First-principles data

We ran r²SCAN on ZrMoN (space group P4/nmm) and found that its volume is 13 Å³/atom.
When CdB2PbO6 (space group R-3) (+1.2% biaxial strain in the (10-10) plane) is calculated with r²SCAN, the volume is 11 Å³/atom.
When Mg5HgS3Se3 (space group P3m1) is calculated with LDA, the volume is 24 Å³/atom.
When Pt2RbKCs2C4 (space group Cm) (-3% biaxial strain in the (010) plane) is calculated with PBEsol, the volume is 26 Å³/atom.
When Mn (space group R-3m) is calculated with rev-vdW-DF2, the volume is 10 Å³/atom. As measured, Mn (I-43m) has a volume of 12.20 Å³/atom (diffraction).
When AuIn3Sb2Te2 (space group P-4m2) is calculated with PBEsol, the volume is 34 Å³/atom.
We ran Stillinger-Weber (force field) on HgCd3SeTe3 (space group Pmm2) and found that its volume is 32 Å³/atom.
When ZnSe (space group P4_2/mnm) is calculated with PBEsol, the volume is 24 Å³/atom. When ZnSe (F-43m) is measured, the volume is 22.55 Å³/atom (diffraction).
When NiAs-type CuSn (+2.4% biaxial strain in the (10-10) plane) is calculated with optB88-vdW, the volume is 21 Å³/atom. In the lab, unstrained CuSn (P63/mmc) shows a volume of 19.33 Å³/atom (diffraction).
When Al4In3P4Sb3 (space group R3m) is calculated with PBEsol, the volume is 26 Å³/atom.
When Ga2AgMg6 (space group P-62m) is calculated with r²SCAN, the volume is 20 Å³/atom.
When Zn3N2 (space group P-3m1) is calculated with r²SCAN, the volume is 11 Å³/atom.
We ran r2SCAN+SOC on Al2Cd3MgCa6 (space group I4mm) and found that its volume is 27 Å³/atom.
When AgTeF6 (space group Fm-3m) (+2.4% biaxial strain in the (111) plane) is calculated with r²SCAN, the volume is 20 Å³/atom.
When MgSiN2 (space group R-3m) is calculated with r²SCAN, the volume is 13 Å³/atom.
We ran HSEsol on Ga5P3Se3 (space group Pmm2) and found that its volume is 22 Å³/atom.
When Pt2PbSrBa2O6 (space group Cm) (+0.8% biaxial strain in the (010) plane) is calculated with HSE06, the volume is 17 Å³/atom.
We ran GAM on Ru6VW (space group P-6m2) and found that its volume is 14 Å³/atom.
When GaAl3Sc4O12 (space group P-1) is calculated with TM, the volume is 10 Å³/atom.
We ran LDA on In2CuAgNi2 (space group P3m1) (-3% biaxial strain in the (11-20) plane) and found that its volume is 14 Å³/atom.
We ran MACE-MPA-0+D3(BJ) (machine-learned potential) on Ga2In3ScN6 (space group P3m1) and found that its volume is 14 Å³/atom.
We ran PBE0 on K3AlP2 (space group Ibam) and found that its volume is 29 Å³/atom. In the lab, K3AlP2 (P-1) shows a volume of 29.67 Å³/atom (diffraction).
We ran LDA on CrTiSi3C5 (space group P3m1) (-1% biaxial strain in the (0001) plane) and found that its volume is 11 Å³/atom.
When CaSiGeO5 (space group C2/c) is calculated with rigid-ion Morse (force field), the volume is 11 Å³/atom.